First-principles data

ordered Mg0.75Zn0.25S in I-42m was studied in r²SCAN, where its density-of-states mass of the electrons equals 0.27 mₑ, its density-of-states mass of the holes equals 4.35 mₑ, its electrons' least distance to the next band, among the states near their edge equals 0.34 eV, its electron mass in the lightest direction equals 0.27 mₑ, its electron mass in the heaviest direction equals 0.28 mₑ and its distance from the electrons' edge to the other spin's equals 0.00 eV. Within the study of a defect (r2SCAN, against HSE06's band edges), a Lu substitutional on Bi in Bi4O4Se3 in Amm2 is found to have a defect's formation energy in mid-gap, under the growth that favours it of 0.60 eV. Within r2SCAN+D4, AlGeTe3 in P-31m is found to have a density of 5.32 g/cm³ and an energy above competing phases of -1 meV/atom. Within r²SCAN, cubic Pb2ScTaO6 is found to have a formation energy of -2.57 eV/atom. Within r2SCAN+rVV10, Sr2SBr2 in P-3m1 is found to have a formation energy of -2.40 eV/atom. Fe4CoIn2 in R-3m was studied in r²SCAN, where its volume equals 14.1 Å³/atom. Mn3Fe2Si3 in P6_3/mcm was studied in r²SCAN, where its net magnetic moment equals 1.61 μB/atom. Within r²SCAN, YCuSn2 in Cmcm is found to have a net magnetic moment of 0.00 μB/atom. Within HSE06, Pb7ZnTi8O24 in Pm-3m is found to have a formation energy of -2.29 eV/atom. Within HSE06, rutile-type ZrO2 in P4_2/mnm is found to have a computed least direct gap of 5.28 eV, a density of 5.35 g/cm³ and an energy above competing phases of 51 meV/atom. Measurements on ZrO2 (monoclinic, P21/c) find a smallest direct gap of 5.3 eV (electron energy loss spectroscopy). Measurements on ZrO2 (phase not stated) find a density of 5.68 g/cm³ (powder, 298 K). Within r²SCAN, the (2 1 1) face of tetragonal spinel MnV2O4 in I4_1/amd is found to have a surface energy of 1.50 J/m2. Within r²SCAN, CuCdF4 in I4/mcm is found to have a formation energy of -2.17 eV/atom. Within r2SCAN+rVV10, In7Te10 in R32 is found to have a density of 5.59 g/cm³, an energy above competing phases of -2 meV/atom and a cohesive energy of 2.99 eV/atom. Sm2S3 in Pnma was studied in HSE06+D3, where its formation energy equals -2.46 eV/atom. As measured, Sm2S3 (phase not stated) has a formation enthalpy of -1058 kJ/mol (298.15 K). Within r²SCAN, HoCuS2 in Pnma is found to have a bulk modulus of 81 GPa. Mg3ZnSe4 in P-43m was studied in r2SCAN+rVV10, without spin-orbit coupling, over all directions, where its mean electron effective mass equals 0.20 m_e. Ca3SbBO3 in P6_3/mmc was studied in DD-r2SCANH with spin-orbit coupling, where its excess of the least direct gap over the band gap by DD-r2SCANH equals 0.42 eV. YBiO3 in R3c was studied in HSE06, where its computed band gap equals 4.30 eV. Measurements on YBiO3 (defective fluorite-type cubic, Fm-3m) find a smallest direct gap of 3.6 eV (film, spectroscopic ellipsometry and optical transmission). Be31CoO32 in Fmm2 was studied in r²SCAN, where its bulk modulus equals 209 GPa. Within HSE06, Sr7CuRu8F48 in P1 is found to have a computed band gap of 2.06 eV. Within r2SCAN+U+rVV10, without spin-orbit coupling, over all directions, ordered Na0.5Li0.5NiIO6 in P2 is found to have a mean electron effective mass of 4.20 m_e. ScZrSn in P4/nmm was studied in r²SCAN, where its shear modulus equals 36 GPa and its Young's modulus equals 95 GPa. Within r²SCAN, the (0 1 0) face of Ir8As23N in Pm is found to have a surface energy of 1.02 J/m2. Within r²SCAN, Nb2SnB in P6_3/mmc is found to have a density of 7.97 g/cm³, an energy above competing phases of 29 meV/atom, a cohesive energy of 6.06 eV/atom and a states at Fermi level of 0.50 per eV per atom. Within DD-r2SCANH with spin-orbit coupling, AgMg2GaTe4 in I-42m is found to have an excess of the least direct gap over the band gap by DD-r2SCANH of 0.00 eV. Within HSE06, Hg2Ta2O7 in Fd-3m is found to have a formation energy of -2.00 eV/atom. Within r²SCAN, CaMg2Ga4 in I4/mmm is found to have a volume of 20.0 Å³/atom. Sc4AsTe3 in P6_3/mmc was studied in r2SCAN+rVV10, where its mean surface energy of the equilibrium shape equals 0.963 J/m², its share of the equilibrium shape on its main form of face equals 46 %, its flatness of the equilibrium shape equals 1, its elongation of the equilibrium shape equals 1.21, its sphericity of the equilibrium shape equals 0.93 and its formation energy of a 5 nm particle equals -1.278 eV per atom. Within r2SCAN+rVV10, ordered SbTe0.5S2.5 in Cmcm is found to have an exfoliation energy of 23.6 meV/Å² and an exfoliation energy without the dispersion term of 7.74 meV/Å². Ba3CoN3 in P6_3/m was studied in r²SCAN, where its formation energy equals -0.62 eV/atom. Within r²SCAN, the (01-12) face of PbMg17Zn18Se18S18 in P3m1 is found to have a surface energy of 0.65 J/m2. Within r²SCAN, Ti2P5O16 in P2/c is found to have a density of 2.55 g/cm³, an energy above competing phases of 12 meV/atom and a cohesive energy of 5.71 eV/atom.